{"formula": "NaCl-type CaTe", "case": "at 2 GPa", "xc": "PBEsol+D3(BJ)+SOC", "computed band gap [eV]": 0.75, "experiment": "CaTe (Fm-3m) at ambient pressure: optical gap 4.1 eV"}
{"formula": "SrGaGeH", "sg": "P3m1", "xc": "HSE06@PBE", "computed band gap [eV]": 0.92}
{"formula": "B2 IrAl", "case": "-1.5% biaxial strain in the (001) plane", "xc": "PBEsol", "computed band gap [eV]": 0.00}
{"formula": "Al1 As1 In2 P2", "sg": "I-4m2, tetragonal", "xc": "HSE06@PBE", "computed band gap [eV]": 1.61}
{"formula": "In3 P2 Sb1", "sg": "I-4m2, tetragonal", "xc": "LDA", "computed band gap [eV]": 0.00}
{"formula": "In2GaN3", "sg": "I4/mmm", "xc": "GW (G0W0@PBE)", "computed band gap [eV]": 0.82}
{"formula": "ordered Sc0.5Al0.5N", "sg": "R-3m, rhombohedral", "case": "-0.8% biaxial strain in the (0001) plane", "xc": "HSE06", "computed band gap [eV]": 1.91}
{"formula": "fluorite-type SrCl2", "xc": "GW (G0W0@PBEsol)", "computed band gap [eV]": 7.67, "experiment": "band gap 7.5 eV"}
{"formula": "Li2 N2 Zr1", "sg": "P-3m1, trigonal", "case": "-1.6% biaxial strain in the (0001) plane", "xc": "GW (G0W0@PBEsol)", "computed band gap [eV]": 2.55}
{"formula": "antifluorite Na2Se", "xc": "GLLB-SC", "computed band gap [eV]": 4.82}
{"formula": "Hf1 N2 Ta1", "sg": "P-6m2, hexagonal", "xc": "WC", "computed band gap [eV]": 0.00}
{"formula": "cubic ZnSe", "xc": "HSE06", "computed band gap [eV]": 2.50, "experiment": "band gap 2.67 eV (300 K, direct)"}
{"formula": "B1 LiCl", "case": "+3% biaxial strain in the (110) plane, other dimensions held", "xc": "HSE06@PBE", "computed band gap [eV]": 7.32, "experiment": "unstrained LiCl (NaCl structure, Fm-3m): band gap 9.4 eV"}
{"formula": "LaOF", "sg": "R-3m", "case": "on the lattice of YOF", "xc": "HSE06@PBE", "computed band gap [eV]": 6.41}
{"formula": "zincblende ZnS", "sg": "F-43m, cubic", "case": "+1.5% uniaxial strain along [111]", "xc": "PBE+D3", "computed band gap [eV]": 2.28, "experiment": "unstrained ZnS (β, zincblende, F-43m): band gap 3.84 eV"}
{"formula": "InGaP2", "sg": "P3m1", "case": "+3.6% uniaxial strain along [0001]", "xc": "HSE06@PBE", "computed band gap [eV]": 1.20, "experiment": "unstrained Ga0.5In0.5P (alloy, F-43m): band gap 1.85 eV (direct)"}